Simulation summary

According to PBE+D3, the (11-20) surface of CdHgTe2 [P3m1] (6.9 Å film) has an electron affinity (EA) of 3.81 eV.
At the DFT (r2SCAN) level, ordered Ge0.75Sn0.25(010) [P21/m] (4.1 Å thick hydrogen-passivated film) shows an electron affinity (EA) of 2.78 eV.
At the DFT (PBEsol) level, the (100) surface of HfO2 [P42/nmc] (8.9 Å film) shows an electron affinity (EA) of 1.86 eV. Experiment gives HfO2 (phase not stated) an electron affinity of 2.5 eV.
According to DFT (PBEsol), the (11-20) surface of AsP [R3m] (5.4 Å film) has an electron affinity (EA) of 4.74 eV.
According to LAK, orthorhombic MgSiN2(010) [Pna21] (16.2 Å thin film) has an electron affinity (EA) of 2.21 eV.
According to DFT (PBE), the (11-20) surface of Si2GeSn [R3m] (8.1 Å film, hydrogen-capped) has an electron affinity (EA) of 3.46 eV.
At the DFT (PBEsol) level, KSbO2(001) [C2/c] (4.6 Å thin film) shows an electron affinity (EA) of 2.28 eV.
According to PBE+D3(BJ), a 2D form of BiSbSe3 [R3m] (number of layers: 3) (remark: doubtful) has an electron affinity (EA) of 4.99 eV.
According to rev-vdW-DF2, a sheet of Mo4Se5S3 [Cm] (2 layers) (remark: doubtful) has an electron affinity (EA) of 4.11 eV.
At the DFT (PBEsol) level, ordered In0.25Ga0.75As(010) [Cm] (8.2 Å thin film) shows an electron affinity (EA) of 3.83 eV.
According to DFT-LDA, a sheet of orthorhombic PdS2 [Pbca] (2 layers) has an electron affinity (EA) of 4.80 eV.
According to RPBE, wurtzite BP(11-20) (9.5 Å thin film) has an electron affinity (EA) of 4.23 eV.
At the PBE+D3(BJ) level, the (010) surface of In2AlPAs2 [Cm] (8.3 Å film) shows an electron affinity (EA) of 3.94 eV.
According to HSE06@PBE, monoclinic AlNbO4(100) [C2/m] (11.6 Å thin film) has an electron affinity (EA) of 3.56 eV.
According to rev-vdW-DF2, a sheet of r-BN [R3m] (2 layers) (remark: doubtful) has an electron affinity (EA) of 1.66 eV. In the lab, BN (cubic, F-43m) shows an electron affinity of -0.3 eV.
At the optB86b-vdW level, a 2D form of YBiSSe2 [R3m] (number of layers: 3) (remark: doubtful: the smearing may have much effect on the result) shows an electron affinity (EA) of 4.35 eV.
According to SCAN, orthorhombic Ag2SO4(010) [Fddd] (14.2 Å thin film) has an electron affinity (EA) of 4.81 eV.
According to PBE+D3(BJ), a sheet of InS [P63/mmc] (4 layers) has an electron affinity (EA) of 4.81 eV.
At the PBE0@PBE level, β-SiC(110) (4.6 Å thick hydrogen-passivated film) shows an electron affinity (EA) of 1.86 eV.
At the DFT (PBEsol) level, ordered Ge0.5Sn0.5O2(010) [Cmmm] (6.6 Å thin film) shows an electron affinity (EA) of 6.38 eV.
According to DFT (PBEsol), the (110) surface plane of stishovite (SiO2) (5.9 Å thin film) has an electron affinity (EA) of 3.98 eV. In experiments on SiO2 (amorphous), the electron affinity is 0.9 eV (300 K, approximate).
At the DFT-LDA level, hexagonal Na3Bi(0001) [P63/mmc] (9.6 Å thin film) shows an electron affinity (EA) of 2.41 eV.
At the PBE+D4 level, a sheet of In2Ga2SeS3 (remark: doubtful) shows an electron affinity (EA) of 4.35 eV.
At the HSE06@PBE level, the (10-10) surface of wurtzite GaN [P63mc] (11.2 Å film) shows an electron affinity (EA) of 3.89 eV. Experiment gives it an electron affinity of 4.06 eV ((10-10) face, scanning tunnelling spectroscopy in vacuum).
According to DFT (PBEsol), InAu3O2(0001) [R-3m] (6.8 Å thin film) has an electron affinity (EA) of 4.30 eV.
At the DFT-LDA level, a 2D form of monoclinic InSe (number of layers: 3) shows an electron affinity (EA) of 4.36 eV. Experimentally, InSe (layered, R3m) has an electron affinity of 4.45 eV (few layers).
At the hybrid DFT (HSE06) level, a 2D form of In3Ga3S3Te2Se (remark: doubtful) shows an electron affinity (EA) of 3.23 eV.
At the DFT-LDA level, a 2D form of CdI2-type MgI2 (1 layer thick) shows an electron affinity (EA) of 2.91 eV.
According to hybrid DFT (HSE06), a sheet of AlNbN2Br2 [Pm] (2 layers) (remark: doubtful) has an electron affinity (EA) of 4.14 eV.
According to r2SCAN+rVV10, a 2D form of AgInI4 [P2/m] (1 layer thick) has an electron affinity (EA) of 4.82 eV.
According to PBEsol+D3(BJ), a 2D form of SnSSe [Cm] (number of layers: 2) (remark: doubtful) has an electron affinity (EA) of 5.20 eV.
At the DFT (PBE) level, ordered AlP0.5As0.5(11-20) [R3m] (3.9 Å thin film) shows an electron affinity (EA) of 3.87 eV.